First-principles data

Q: What does HISS give for orthorhombic SrCaSi (Pnma)?
A: The calculated band gap by HISS is 0.98 eV and the calculated excess of the least direct gap over the band gap by HISS is 0.00 eV.

Task: estimate the HISS result for tetragonal GeSiS4 (I-4).
Answer: calculated band gap by HISS 4.10 eV and calculated excess of the least direct gap over the band gap by HISS 0.24 eV

Q: What does HISS give for monoclinic Pr2C2Te (C2/c) (remark: 4f levels left out)?
A: The calculated band gap by HISS is 0.00 eV.

Q: What does HISS give for stannite-type CuZn2InS4?
A: The calculated band gap by HISS is 2.58 eV and the calculated excess of the least direct gap over the band gap by HISS is 0.00 eV.

Q: What does HISS give for Sr11SnV24O72 (Pm)?
A: The calculated band gap by HISS is 3.13 eV.

Task: estimate the HISS result for hexagonal Al4SiC4 (P63mc).
Answer: calculated band gap by HISS 2.37 eV and calculated excess of the least direct gap over the band gap by HISS 0.79 eV
In the lab, it shows a band gap of 2.4 eV (hexagonal, single crystal, UV-Vis-NIR transmittance).

Q: What does HISS give for trigonal Ga4Al2O9 (P-3c1)?
A: The calculated band gap by HISS is 6.76 eV and the calculated excess of the least direct gap over the band gap by HISS is 0.14 eV.

Task: estimate the HISS result for tetragonal Li2ZnSiS4 (I-42m).
Answer: calculated band gap by HISS 4.54 eV and calculated excess of the least direct gap over the band gap by HISS 0.13 eV
When Li2ZnSiS4 (orthorhombic) is measured, the band gap is 3.9 eV.

Task: estimate the HISS result for β-Li2BeSiO4.
Answer: calculated band gap by HISS 9.17 eV and calculated excess of the least direct gap over the band gap by HISS 0.29 eV

Task: estimate the HISS result for monoclinic Rb2SiS3 (C2/m).
Answer: calculated band gap by HISS 4.38 eV and calculated excess of the least direct gap over the band gap by HISS 0.08 eV

Q: What does HISS give for monoclinic Sm2C2Te (C2/c) (remark: 4f levels left out)?
A: The calculated band gap by HISS is 0.00 eV.

Task: estimate the HISS result for tetragonal Ag2CdO4 (I41/amd).
Answer: calculated band gap by HISS 2.69 eV and calculated excess of the least direct gap over the band gap by HISS 0.30 eV

Q: What does HISS give for pyrite-type MgSe2 (Pa-3)?
A: The calculated band gap by HISS is 3.09 eV and the calculated excess of the least direct gap over the band gap by HISS is 0.18 eV.

Task: estimate the HISS result for orthorhombic PbGa2O5 (Cmcm).
Answer: calculated band gap by HISS 2.95 eV and calculated excess of the least direct gap over the band gap by HISS 0.27 eV

Q: What does HISS give for zinc-blende AlAs (F-43m)?
A: The calculated band gap by HISS is 2.39 eV and the calculated excess of the least direct gap over the band gap by HISS is 0.96 eV.
Measurements on it find a band gap of 2.15 eV (zinc blende, 300 K, indirect).

Task: estimate the HISS result for monoclinic SnXe7I8F56 (C2/m).
Answer: calculated band gap by HISS 4.23 eV

Q: What does HISS give for trigonal BiGa32Al15O72 (P3)?
A: The calculated band gap by HISS is 4.43 eV.

Task: estimate the HISS result for rhombohedral TlBiSe2 (R-3m).
Answer: calculated band gap by HISS 0.62 eV and calculated excess of the least direct gap over the band gap by HISS 0.00 eV

Q: What does HISS give for monoclinic Cu2ZnSiSeS3 (Cm)?
A: The calculated band gap by HISS is 2.81 eV and the calculated excess of the least direct gap over the band gap by HISS is 0.00 eV.

Q: What does HISS give for ZnAlPSe (R3m)?
A: The calculated band gap by HISS is 3.24 eV and the calculated excess of the least direct gap over the band gap by HISS is 0.35 eV.

Q: What does HISS give for delafossite LuAgO2?
A: The calculated band gap by HISS is 4.21 eV and the calculated excess of the least direct gap over the band gap by HISS is 0.66 eV.

Q: What does HISS give for rhombohedral TlScS2 (R-3m)?
A: The calculated band gap by HISS is 1.45 eV and the calculated excess of the least direct gap over the band gap by HISS is 1.62 eV.
Measurements on TlScS2 (P63/mmc) find a band gap of 1.51 eV (optical).

Task: estimate the HISS result for AlN.
Answer: calculated band gap by HISS 6.61 eV and calculated excess of the least direct gap over the band gap by HISS 0.00 eV
As measured, it has a band gap of 6.2 eV (wurtzite, 300 K, direct).

Task: estimate the HISS result for β-NaFeO2-type MgSiN2.
Answer: calculated band gap by HISS 6.49 eV and calculated excess of the least direct gap over the band gap by HISS 0.46 eV
In the lab, it shows a band gap of 5.6 eV (X-ray emission and absorption).

Task: estimate the HISS result for Li2CdGeS4 (Pmn21).
Answer: calculated band gap by HISS 3.98 eV and calculated excess of the least direct gap over the band gap by HISS 0.00 eV
Measurements on it find a band gap of 3.05 eV (powder, diffuse reflectance).

Q: What does HISS give for rhombohedral SrSnO3 (R-3)?
A: The calculated band gap by HISS is 5.43 eV and the calculated excess of the least direct gap over the band gap by HISS is 0.33 eV.
When SrSnO3 (perovskite, Pnma) is measured, the optical gap is 4.06 eV.

Q: What does HISS give for orthorhombic ZnSiN2 (Pna21)?
A: The calculated band gap by HISS is 5.79 eV and the calculated excess of the least direct gap over the band gap by HISS is 0.30 eV.

Q: What does HISS give for GaN?
A: The calculated band gap by HISS is 4.05 eV and the calculated excess of the least direct gap over the band gap by HISS is 0.00 eV.
In the lab, it shows a band gap of 3.4 eV (bulk).